Computed values

Crystal; Space group; Case; Theory; Remark; Result; measured
orthorhombic Fe4Co3Ni; Pmm2, #25; -; GGA-PBEsol; -; net magnetic moment μ 1.89 μB/atom; -
trigonal TaSnS3Se; P3m1, #156; -; PBE+D3(BJ); -; near-Fermi-level density of states (DOS, window half-width ≈ 0.2 eV) 0.450 states/eV per atom; -
Pd3NiTe4; R3m; -; DFT-LDA; -; atomic volume 21.1 Å³ per atom; -
Sn2Ge2Se5S3; -; sheet, +2.4% biaxial strain in its plane; HSE06@PBE; -; calculated band-gap energy 1.12 eV; -
monoclinic ScAgI4; P2/m, #10; -; PBE+D3(BJ); doubtful; effective mass of electrons 1.09 m₀; -
rhombohedral ZnGeTe2; R-3m, #166; -; GGA-PBEsol; -; "lattice parameter a 4.088 Å; c-axis lattice parameter 19.86 Å; ρ_calc 6.815 g/cm³; ⟨dNN⟩ 2.864 Å"; -
hexagonal Sr3CrN3; P63/m, #176; +3% uniaxial strain along [0001]; SevenNet-l3i5 (machine-learned potential); -; "E_strained − E_unstrained 0.858 meV per atom; axial stress under uniaxial loading (tensile positive) 0.492 GPa"; -
rhombohedral SnSSe; R3m, #160; +1.6% uniaxial strain along [1-100], other dimensions held; GGA-PBE; -; calculated minimum direct band gap 0.671 eV; -
orthorhombic GeSi3O8; Pmmm, #47; at 10 GPa; GLLB-SC; -; calculated minimum direct band gap 6.992 eV; -
B2 ZrRu; Pm-3m, #221; -; GGA-PBEsol; -; atomic volume 16.9 Å³ per atom; volume 17.21 Å³/atom (diffraction)
orthorhombic PtSi; Pnma, #62; -; WC; -; near-Fermi-level density of states (DOS, window half-width ≈ 0.2 eV) 0.231 states/eV per atom; -
hexagonal BaS; P63/mmc, #194; started as NiAs type; HSE03; -; calculated band-gap energy 3.13 eV; BaS (Fm-3m): band gap 3.78 eV